Relaxed structures from a DFT study of P on O's site in Ga2O3 (R-3c)

They can include metastable forms and reference structures, such as a clean host or a free molecule. Learned potentials proposed many of the starting structures, and made any amorphous part.

A periodic cell (Ga32O47P, charge +6, net moment 1 μB), relaxed in HSE06 with forces of up to 0.18 eV/Å left:
80
Lattice="-4.9855 -8.6352 0 -9.971 0 0 -4.9855 -2.8784 -8.9624" pbc="T T T"
Ga -9.973 -5.795 -8.939
Ga -14.919 -8.647 -8.682
Ga -12.415 -4.365 -8.651
Ga -7.531 -4.346 -8.687
Ga -9.914 -8.648 -8.646
Ga -4.997 -2.898 -8.419
O -13.984 -10.117 -7.892
O -8.935 -10.108 -7.884
O -11.676 -8.764 -7.936
O -16.681 -8.716 -7.935
O -14.16 -7.057 -7.911
O -6.487 -5.737 -7.915
O -14.158 -4.468 -7.908
O -6.762 -2.764 -7.935
O -9.217 -7.118 -7.8
O -11.491 -5.767 -7.794
O -9.203 -4.471 -7.789
O -11.715 -2.781 -7.843
Ga -7.442 -7.148 -7.06
Ga -12.458 -7.249 -7.044
Ga -9.983 -2.898 -7.022
Ga -12.533 -10.097 -6.571
Ga -17.347 -9.935 -6.622
Ga -14.903 -5.76 -6.541
Ga -10.018 -5.788 -6.283
O -15.734 -10.221 -5.658
O -10.728 -10.193 -5.712
O -13.197 -8.529 -5.679
O -15.926 -7.152 -5.671
O -5.874 -4.151 -5.692
O -8.215 -8.582 -5.631
O -10.961 -7.253 -5.58
O -8.261 -5.97 -5.608
O -13.231 -5.839 -5.622
O -10.752 -4.2 -5.551
O -8.439 -2.9 -5.618
P -5.423 -2.866 -4.958
Ga -14.944 -8.625 -4.949
Ga -9.894 -8.612 -4.751
Ga -7.648 -4.434 -4.802
Ga -12.382 -4.486 -4.617
Ga -12.425 -7.284 -4.218
Ga -7.427 -7.208 -4.219
Ga -9.972 -2.867 -4.207
O -6.383 -2.877 -3.681
O -6.433 -8.631 -3.452
O -11.437 -8.686 -3.353
O -9.162 -7.36 -3.378
O -14.161 -7.346 -3.439
O -6.696 -5.606 -3.36
O -8.927 -4.301 -3.36
O -3.989 -4.325 -3.404
O -11.702 -3.021 -3.365
O -4.146 -1.39 -3.423
O -9.16 -1.324 -3.436
O -11.687 -5.707 -3.32
Ga -9.931 -5.794 -2.566
Ga -4.925 -5.82 -2.618
Ga -2.394 -1.383 -2.625
Ga -4.809 -2.882 -2.465
Ga -7.504 -1.387 -2.534
Ga -14.911 -8.647 -2.19
Ga -9.926 -8.594 -1.946
Ga -12.367 -4.388 -1.874
Ga -7.51 -4.438 -1.887
O -5.688 -4.28 -1.302
O -5.818 -1.565 -1.253
O -8.19 -8.849 -1.19
O -13.473 -5.766 -1.152
O -10.649 -4.469 -1.165
O -8.123 -2.755 -1.228
O -3.33 -2.836 -1.174
O -13.251 -8.785 -1.077
O -5.663 -7.187 -1.06
O -10.7 -7.088 -1.137
O -8.454 -5.83 -1.144
O -10.836 -1.376 -1.088
Ga -12.418 -7.184 -0.399
Ga -7.487 -7.248 -0.37
Ga -9.907 -2.922 -0.381

A periodic cell (Ga32O47P, charge +5), relaxed in HSE06 with forces of up to 0.16 eV/Å left:
80
Lattice="-4.9855 -8.6352 0 -9.971 0 0 -4.9855 -2.8784 -8.9624" pbc="T T T"
Ga -9.976 -5.799 -8.961
Ga -14.928 -8.651 -8.68
Ga -12.409 -4.37 -8.697
Ga -7.546 -4.341 -8.671
Ga -9.906 -8.649 -8.617
Ga -4.994 -2.904 -8.446
O -13.982 -10.105 -7.872
O -8.948 -10.12 -7.857
O -11.679 -8.754 -7.943
O -16.683 -8.728 -7.912
O -14.172 -7.055 -7.913
O -6.5 -5.749 -7.938
O -14.158 -4.48 -7.943
O -6.754 -2.766 -7.934
O -9.218 -7.108 -7.789
O -11.498 -5.767 -7.806
O -9.222 -4.469 -7.786
O -11.72 -2.785 -7.848
Ga -12.465 -7.238 -7.047
Ga -7.446 -7.15 -7.049
Ga -9.992 -2.889 -7.018
Ga -17.382 -9.955 -6.597
Ga -12.523 -10.1 -6.534
Ga -14.925 -5.736 -6.543
Ga -10.013 -5.774 -6.274
O -5.914 -4.171 -5.751
O -15.752 -10.215 -5.656
O -10.774 -10.185 -5.717
O -13.212 -8.51 -5.682
O -15.935 -7.149 -5.673
O -8.232 -8.579 -5.619
O -10.967 -7.245 -5.59
O -8.253 -5.943 -5.598
O -13.252 -5.822 -5.62
O -10.779 -4.193 -5.552
O -8.468 -2.894 -5.622
P -5.221 -2.897 -5.105
Ga -14.956 -8.62 -4.954
Ga -7.59 -4.386 -4.798
Ga -9.923 -8.638 -4.75
Ga -12.434 -4.442 -4.621
Ga -12.426 -7.26 -4.222
Ga -7.442 -7.195 -4.215
Ga -9.983 -2.88 -4.214
O -6.312 -2.908 -3.736
O -9.147 -1.335 -3.452
O -11.448 -8.678 -3.367
O -6.426 -8.62 -3.447
O -14.156 -7.346 -3.432
O -9.17 -7.339 -3.385
O -8.916 -4.299 -3.37
O -11.711 -2.999 -3.368
O -11.678 -5.696 -3.338
O -6.683 -5.621 -3.34
O -3.924 -4.387 -3.276
O -4.146 -1.297 -3.311
Ga -9.935 -5.788 -2.575
Ga -4.93 -5.847 -2.563
Ga -7.458 -1.451 -2.614
Ga -2.383 -1.367 -2.592
Ga -4.813 -2.889 -2.533
Ga -14.878 -8.666 -2.201
Ga -9.905 -8.608 -1.95
Ga -12.399 -4.402 -1.873
Ga -7.5 -4.449 -1.896
O -5.689 -4.293 -1.286
O -8.128 -2.767 -1.258
O -10.666 -4.475 -1.173
O -3.345 -2.825 -1.166
O -5.846 -1.565 -1.246
O -13.256 -8.789 -1.074
O -8.18 -8.826 -1.146
O -5.654 -7.2 -1.051
O -10.694 -7.099 -1.135
O -13.462 -5.793 -1.097
O -8.458 -5.826 -1.139
O -10.831 -1.38 -1.107
Ga -12.405 -7.207 -0.378
Ga -9.911 -2.929 -0.393
Ga -7.483 -7.233 -0.344

A periodic cell (Ga32O47P, charge +6, net moment 1 μB), relaxed in DD-RSH-CAM:
80
Lattice="-4.9855 -8.6352 0 -9.971 0 0 -4.9855 -2.8784 -8.9624" pbc="T T T"
Ga -9.976 -5.793 -8.95
Ga -14.92 -8.646 -8.692
Ga -7.535 -4.34 -8.691
Ga -9.907 -8.654 -8.647
Ga -12.419 -4.365 -8.633
Ga -5.002 -2.897 -8.421
O -13.986 -10.111 -7.884
O -8.927 -10.114 -7.898
O -11.674 -8.761 -7.934
O -16.677 -8.715 -7.931
O -14.163 -7.057 -7.909
O -6.492 -5.735 -7.915
O -14.167 -4.473 -7.92
O -6.765 -2.758 -7.94
O -9.22 -7.116 -7.816
O -11.488 -5.772 -7.797
O -9.21 -4.471 -7.798
O -11.71 -2.785 -7.833
Ga -7.449 -7.144 -7.065
Ga -12.458 -7.25 -7.042
Ga -9.98 -2.904 -7.015
Ga -12.55 -10.084 -6.58
Ga -17.331 -9.928 -6.626
Ga -14.903 -5.778 -6.554
Ga -10.029 -5.799 -6.297
O -15.723 -10.217 -5.66
O -10.76 -10.196 -5.705
O -13.203 -8.52 -5.68
O -15.933 -7.155 -5.676
O -5.912 -4.156 -5.691
O -8.218 -8.593 -5.631
O -10.964 -7.261 -5.581
O -8.272 -5.987 -5.62
O -13.236 -5.832 -5.625
O -8.442 -2.901 -5.617
O -10.744 -4.209 -5.547
P -5.493 -2.872 -4.98
Ga -14.944 -8.621 -4.94
Ga -7.681 -4.457 -4.81
Ga -9.888 -8.611 -4.736
Ga -12.367 -4.498 -4.606
Ga -12.421 -7.294 -4.22
Ga -7.424 -7.212 -4.225
Ga -9.968 -2.858 -4.208
O -6.368 -2.877 -3.68
O -11.438 -8.686 -3.355
O -6.426 -8.627 -3.45
O -9.156 -7.353 -3.383
O -14.159 -7.343 -3.434
O -6.695 -5.611 -3.367
O -8.924 -4.303 -3.363
O -3.946 -4.336 -3.359
O -11.693 -3.011 -3.37
O -9.156 -1.319 -3.426
O -4.139 -1.342 -3.368
O -11.676 -5.715 -3.325
Ga -9.931 -5.8 -2.557
Ga -4.921 -5.814 -2.615
Ga -2.383 -1.377 -2.617
Ga -4.791 -2.876 -2.485
Ga -7.506 -1.367 -2.502
Ga -14.91 -8.641 -2.194
Ga -9.907 -8.607 -1.954
Ga -12.377 -4.39 -1.878
Ga -7.508 -4.436 -1.896
O -5.686 -4.271 -1.321
O -5.816 -1.571 -1.258
O -8.177 -8.838 -1.175
O -10.655 -4.47 -1.166
O -8.125 -2.757 -1.225
O -3.332 -2.831 -1.178
O -13.242 -8.788 -1.078
O -5.659 -7.192 -1.054
O -10.692 -7.096 -1.14
O -13.466 -5.774 -1.144
O -8.453 -5.825 -1.143
O -10.828 -1.367 -1.087
Ga -12.412 -7.187 -0.4
Ga -7.484 -7.242 -0.365
Ga -9.907 -2.921 -0.386

A periodic cell (Ga32O47P, charge +5), relaxed in DD-RSH-CAM with forces of up to 0.16 eV/Å left:
80
Lattice="-4.9855 -8.6352 0 -9.971 0 0 -4.9855 -2.8784 -8.9624" pbc="T T T"
Ga -14.926 -8.65 -8.686
Ga -12.412 -4.37 -8.697
Ga -7.547 -4.332 -8.678
Ga -9.899 -8.652 -8.621
Ga -4.994 -2.9 -8.452
O -14.164 -4.483 -7.955
O -13.979 -10.102 -7.869
O -8.94 -10.12 -7.871
O -11.674 -8.752 -7.938
O -16.68 -8.727 -7.909
O -14.175 -7.055 -7.91
O -6.506 -5.742 -7.934
O -6.753 -2.76 -7.943
O -9.218 -7.104 -7.8
O -11.497 -5.769 -7.811
O -9.226 -4.469 -7.793
O -11.716 -2.784 -7.85
Ga -12.467 -7.238 -7.043
Ga -7.448 -7.143 -7.048
Ga -9.991 -2.89 -7.014
Ga -17.372 -9.945 -6.606
Ga -12.531 -10.095 -6.538
Ga -14.928 -5.737 -6.548
Ga -10.017 -5.778 -6.284
O -15.746 -10.21 -5.662
O -10.8 -10.191 -5.7
O -13.216 -8.505 -5.682
O -15.94 -7.15 -5.676
O -5.933 -4.173 -5.743
O -8.236 -8.58 -5.621
O -10.969 -7.246 -5.589
O -8.259 -5.949 -5.603
O -13.255 -5.82 -5.618
O -8.475 -2.896 -5.625
O -10.773 -4.199 -5.549
P -5.265 -2.9 -5.098
Ga -14.957 -8.616 -4.948
Ga -7.604 -4.397 -4.802
Ga -9.924 -8.639 -4.743
Ga -12.422 -4.454 -4.608
Ga -12.426 -7.268 -4.227
Ga -7.443 -7.197 -4.221
Ga -9.979 -2.877 -4.219
O -6.298 -2.911 -3.733
O -11.45 -8.679 -3.368
O -6.425 -8.621 -3.448
O -14.155 -7.347 -3.426
O -9.17 -7.34 -3.387
O -8.912 -4.304 -3.375
O -11.702 -2.997 -3.37
O -9.145 -1.334 -3.445
O -11.673 -5.701 -3.341
O -6.682 -5.627 -3.342
O -3.906 -4.391 -3.256
O -4.142 -1.288 -3.293
Ga -9.934 -5.791 -2.568
Ga -4.926 -5.843 -2.558
Ga -7.46 -1.444 -2.592
Ga -2.38 -1.366 -2.587
Ga -4.8 -2.888 -2.533
Ga -14.881 -8.665 -2.205
Ga -9.897 -8.611 -1.956
Ga -12.402 -4.403 -1.871
Ga -7.497 -4.449 -1.905
O -5.687 -4.286 -1.296
O -8.131 -2.772 -1.256
O -5.844 -1.567 -1.251
O -10.668 -4.475 -1.171
O -3.347 -2.823 -1.165
O -13.255 -8.79 -1.077
O -8.176 -8.819 -1.143
O -5.651 -7.202 -1.051
O -10.69 -7.101 -1.138
O -13.455 -5.796 -1.094
O -8.456 -5.823 -1.137
O -10.828 -1.379 -1.111
Ga -12.402 -7.209 -0.378
Ga -9.912 -2.928 -0.387
Ga -7.479 -7.231 -0.337
Ga -4.994 -2.918 -0.003

A periodic cell (Ga32O47P, charge +4, atomic moments summing to 0.6 μB), relaxed in r2SCAN:
80
Lattice="-4.9855 -8.6352 0 -9.971 0 0 -4.9855 -2.8784 -8.9624" pbc="T T T"
Ga -14.926 -8.622 -8.684
Ga -9.945 -8.535 -8.693
Ga -12.403 -4.365 -8.69
Ga -7.529 -4.303 -8.684
Ga -4.944 -2.848 -8.412
O -13.971 -10.073 -7.861
O -8.933 -9.977 -7.923
O -11.667 -8.754 -7.891
O -16.672 -8.696 -7.896
O -14.173 -7.058 -7.873
O -6.498 -5.717 -7.909
O -14.161 -4.492 -7.934
O -6.741 -2.737 -7.908
O -9.199 -7.037 -7.8
O -11.468 -5.754 -7.798
O -9.209 -4.426 -7.801
O -11.744 -2.755 -7.84
Ga -12.445 -7.217 -7.028
Ga -7.449 -7.129 -7.031
Ga -9.984 -2.86 -7.02
Ga -17.388 -9.944 -6.585
Ga -12.474 -10.093 -6.504
Ga -14.924 -5.771 -6.526
Ga -9.968 -5.753 -6.298
P -4.801 -2.876 -5.806
O -15.745 -10.205 -5.653
O -15.936 -7.156 -5.653
O -10.734 -10.247 -5.554
O -13.182 -8.511 -5.647
O -8.248 -8.55 -5.617
O -10.943 -7.231 -5.58
O -8.195 -5.865 -5.586
O -13.232 -5.837 -5.627
O -10.772 -4.167 -5.585
O -5.717 -4.176 -5.614
O -8.44 -2.871 -5.617
Ga -14.949 -8.62 -4.923
Ga -9.937 -8.64 -4.718
Ga -12.444 -4.395 -4.671
Ga -7.475 -4.274 -4.732
Ga -12.428 -7.233 -4.21
Ga -7.466 -7.159 -4.209
Ga -9.986 -2.884 -4.218
O -6.482 -8.612 -3.438
O -14.178 -7.336 -3.435
O -9.194 -7.326 -3.372
O -11.701 -5.652 -3.356
O -8.983 -4.303 -3.382
O -3.983 -4.343 -3.353
O -11.738 -2.98 -3.391
O -9.225 -1.306 -3.434
O -11.488 -8.656 -3.327
O -6.689 -5.622 -3.34
O -6.726 -3.002 -3.335
O -4.199 -1.29 -3.34
Ga -4.964 -2.88 -2.757
Ga -9.949 -5.752 -2.572
Ga -4.947 -5.821 -2.583
Ga -7.54 -1.439 -2.58
Ga -2.439 -1.369 -2.574
Ga -14.951 -8.633 -2.179
Ga -9.949 -8.586 -1.931
Ga -12.422 -4.336 -1.916
Ga -7.505 -4.325 -1.942
O -13.465 -5.739 -1.157
O -10.702 -4.444 -1.159
O -5.688 -4.333 -1.21
O -3.361 -2.764 -1.226
O -8.205 -2.721 -1.157
O -5.891 -1.502 -1.188
O -8.211 -8.779 -1.142
O -5.686 -7.163 -1.058
O -10.71 -7.053 -1.128
O -8.456 -5.753 -1.141
O -10.892 -1.369 -1.096
O -13.321 -8.736 -1.048
Ga -12.43 -7.141 -0.38
Ga -9.944 -2.908 -0.362
Ga -7.503 -7.179 -0.337
Ga -4.975 -2.854 -0.07

A periodic cell (Ga32O47P, charge +4, atomic moments summing to 0.6 μB), relaxed in r2SCAN:
80
Lattice="-4.9855 -8.6352 0 -9.971 0 0 -4.9855 -2.8784 -8.9624" pbc="T T T"
Ga -14.936 -8.642 -8.634
Ga -9.933 -8.576 -8.623
Ga -12.412 -4.39 -8.634
Ga -7.539 -4.318 -8.626
Ga -4.969 -2.882 -8.455
O -8.972 -10.055 -7.85
O -11.675 -8.766 -7.867
O -6.503 -5.739 -7.879
O -14.166 -4.464 -7.861
O -6.73 -2.754 -7.869
O -13.969 -10.089 -7.826
O -16.688 -8.745 -7.847
O -14.182 -7.064 -7.835
O -9.194 -7.059 -7.765
O -11.467 -5.779 -7.765
O -9.221 -4.449 -7.765
O -11.735 -2.778 -7.819
Ga -12.452 -7.232 -6.994
Ga -7.44 -7.166 -6.992
Ga -9.985 -2.871 -6.984
Ga -12.456 -10.117 -6.477
Ga -17.441 -10.009 -6.526
Ga -14.924 -5.748 -6.487
Ga -9.96 -5.768 -6.277
O -15.759 -10.227 -5.618
O -10.692 -10.218 -5.599
O -8.244 -8.552 -5.579
O -13.182 -8.532 -5.62
O -15.926 -7.159 -5.621
O -13.232 -5.851 -5.583
O -8.194 -5.88 -5.552
O -5.745 -4.141 -5.649
O -8.437 -2.884 -5.584
O -10.949 -7.232 -5.548
O -10.76 -4.188 -5.546
P -4.799 -2.881 -5.377
Ga -14.954 -8.639 -4.906
Ga -9.941 -8.621 -4.68
Ga -7.486 -4.298 -4.696
Ga -12.407 -4.443 -4.618
Ga -12.435 -7.256 -4.172
Ga -7.46 -7.175 -4.174
Ga -9.984 -2.896 -4.18
O -6.481 -8.636 -3.403
O -14.183 -7.351 -3.403
O -11.738 -3.003 -3.353
O -9.21 -1.325 -3.405
O -11.485 -8.674 -3.296
O -9.188 -7.332 -3.33
O -11.694 -5.688 -3.302
O -6.686 -5.635 -3.308
O -3.953 -4.406 -3.281
O -8.985 -4.316 -3.334
O -6.74 -3.018 -3.297
O -4.191 -1.268 -3.276
Ga -4.949 -2.903 -2.763
Ga -4.957 -5.852 -2.513
Ga -9.944 -5.771 -2.52
Ga -7.53 -1.454 -2.524
Ga -2.436 -1.39 -2.519
Ga -14.941 -8.656 -2.171
Ga -9.946 -8.602 -1.888
Ga -12.429 -4.372 -1.862
Ga -7.503 -4.334 -1.9
O -5.682 -4.349 -1.185
O -3.355 -2.78 -1.19
O -5.897 -1.52 -1.157
O -8.206 -8.795 -1.09
O -10.706 -7.073 -1.083
O -13.467 -5.775 -1.082
O -8.457 -5.762 -1.102
O -10.708 -4.464 -1.111
O -8.212 -2.735 -1.099
O -13.326 -8.754 -1.019
O -5.687 -7.185 -1.031
O -10.874 -1.371 -1.048
Ga -12.423 -7.177 -0.315
Ga -7.505 -7.188 -0.302
Ga -9.95 -2.928 -0.309
Ga -4.979 -2.884 -0.051
